First-principles data

Pb2SiGe3 (space group Cm, monoclinic), using the Sn2SiGe3 cell parameters by LDA (remark: without LO-TO splitting) → highest phonon wavenumber at q = 0 (without LO–TO splitting) 394 cm-1
NiAg3 (space group P4/mmm, tetragonal) by HSE06 (remark: without LO-TO splitting) → highest phonon wavenumber at q = 0 (without LO–TO splitting) 206 cm-1
K3Sc3Se2STe3 (space group Cm, monoclinic), uniaxial strain ε = +0.8% along [100] by r²SCAN (remark: without LO-TO splitting) → highest phonon wavenumber at q = 0 (without LO–TO splitting) 271 cm-1
Mn2GaGe (space group Fm-3m) by PBEsol (remark: without LO-TO splitting) → highest phonon wavenumber at q = 0 (without LO–TO splitting) 253 cm-1
BeOsSn (space group I4mm, tetragonal) by PET-OMat-S (machine-learned potential) (remark: without LO-TO splitting) → highest phonon wavenumber at q = 0 (without LO–TO splitting) 437 cm-1
Ti2Pt2NiCuAl2 (space group P-4m2, tetragonal), uniaxial strain ε = -3% along [001] by PBEsol (remark: without LO-TO splitting) → highest phonon wavenumber at q = 0 (without LO–TO splitting) 351 cm-1
Ta7Pt (space group I4/mmm, tetragonal), -1.5% uniaxial deformation along [100], cell otherwise fixed by PBEsol (remark: without LO-TO splitting) → highest phonon wavenumber at q = 0 (without LO–TO splitting) 196 cm-1
WPt2 (space group Immm), at 12 GPa by PET-OMAD-S (machine-learned potential) (remark: without LO-TO splitting) → highest phonon wavenumber at q = 0 (without LO–TO splitting) 203 cm-1
Ba4Se2BrCl3 (space group Cm, monoclinic) by PET-OMAD-S+D3(BJ) (machine-learned potential) (remark: without LO-TO splitting) → highest phonon wavenumber at q = 0 (without LO–TO splitting) 186 cm-1
Cu3AsTe4 (space group P-43m, cubic), external pressure of 0.5 GPa by r²SCAN (remark: without LO-TO splitting) → highest phonon wavenumber at q = 0 (without LO–TO splitting) 191 cm-1
HfZn3Ga3 (space group R-3m, rhombohedral) by PET-MAD-S 1.6 (machine-learned potential) (remark: without LO-TO splitting) → highest phonon wavenumber at q = 0 (without LO–TO splitting) 231 cm-1
Sr4AsP11 (space group P1, triclinic) by HSE06 (remark: without LO-TO splitting) → highest phonon wavenumber at q = 0 (without LO–TO splitting) 489 cm-1
In2AlGaSe4 (space group P1) by PBEsol (remark: without LO-TO splitting) → highest phonon wavenumber at q = 0 (without LO–TO splitting) 365 cm-1
Sr2PdCu (space group R3m, rhombohedral) by HSE12 (remark: without LO-TO splitting) → highest phonon wavenumber at q = 0 (without LO–TO splitting) 184 cm-1
SiGe (space group P21, monoclinic), uniaxial strain ε = -2% along [100] by PBEsol (remark: without LO-TO splitting) → highest phonon wavenumber at q = 0 (without LO–TO splitting) 480 cm-1; vs observed: Si0.5Ge0.5 (diamond-type random alloy, Fd-3m): highest zone-centre phonon 490 cm⁻¹ (film, 300 K, Raman scattering)
Cs2TeCl4Br2 (space group I4/mmm, tetragonal) by PBEsol (remark: without LO-TO splitting) → highest phonon wavenumber at q = 0 (without LO–TO splitting) 263 cm-1